Simulation summary

La2Pt3InSi4 in P-4m2, neutral Pt-on-Si antisite (site 2 of 3), 30-atom cell by r2SCAN+D3(BJ) → density of states within about 0.4 eV of the Fermi energy 0.315 states/eV per atom
U3Cu4Ge4 in C2/m by PBEsol+SOC → density of states within about 0.4 eV of the Fermi energy 1.496 states/eV per atom, max. atomic spin moment m_s 1.860 Bohr magnetons, largest orbital moment magnitude on any atom 2.296 Bohr magnetons
D019 Fe3Sn in P63/mmc by HSE06 → density of states within about 0.4 eV of the Fermi energy 0.336 states/eV per atom, spin polarization near the Fermi level -33.15 %, max. atomic spin moment m_s 3.093 Bohr magnetons; vs experiment: ordered moment 2.2 μB (for Fe, saturation magnetisation)
orthorhombic Co6 Fe1 Ga5 in Cmmm by HSE06 → density of states within about 0.4 eV of the Fermi energy 0.370 states/eV per atom, spin polarization near the Fermi level -29.29 %, max. atomic spin moment m_s 3.284 Bohr magnetons
monoclinic ordered In0.6Al0.4P in C2/m, Cd replacing Al (CdAl), 1/6 substitution by r2SCAN+rVV10 → density of states within about 0.4 eV of the Fermi energy 0.414 states/eV per atom
hexagonal Al3 Cu1 Ge2 Zr3 in P-62m, neutral missing Ge atom (VGe), 27 atoms/cell by HISS → density of states within about 0.4 eV of the Fermi energy 0.382 states/eV per atom
LaRuPd2Al4 in R-3m, neutral La vacancy, 32-atom cell by r2SCAN+SOC → density of states within about 0.4 eV of the Fermi energy 0.368 states/eV per atom
Mo2Zn9Al3 in P-3m1, neutral Zn vacancy (next to 2 Mo and 8 Zn), 42-atom cell by r2SCAN+rVV10 → density of states within about 0.4 eV of the Fermi energy 0.209 states/eV per atom